DFT results

r²SCANh gives Pr2Zr2O7 pyrochlore (remark: 4f levels left out) a calculated Eg^dir of 5.17 eV.

HSE gives monoclinic K4IrO4 (C2/m, no. 12) a calculated Eg^dir of 2.44 eV.

r²SCAN+U predicts that RbHoTe4 (P4/nbm) (remark: 4f levels left out) has a calculated Eg^dir of 1.29 eV.

r²SCAN predicts that Ba2BiNbO6 (R-3) has a calculated Eg^dir of 2.46 eV. Experimentally, Ba2BiNbO6 (double perovskite, R-3) has a smallest direct gap of 3.24 eV (film, UV-vis transmission and reflection).

HSE gives tetragonal CdZnTe2 (I-42d, no. 122) a calculated Eg^dir of 1.81 eV and a calculated band gap with SOC of 1.51 eV.

HSEsol gives zinc-blende ZnPo a calculated Eg^dir of 0.45 eV, a ρ_calc of 7.36 g/cc and a ΔE vs. competing phases of -320 meV atom⁻¹. In the lab, it shows a density of 7.2 g/cm³ (sphalerite).

HSE predicts that rhombohedral MgAl2Se2S2 (R-3m, no. 166) has a calculated Eg^dir of 3.29 eV.

HSE predicts that orthorhombic Hf2ZrN4 (Cmcm, no. 63) has a calculated Eg^dir of 1.00 eV.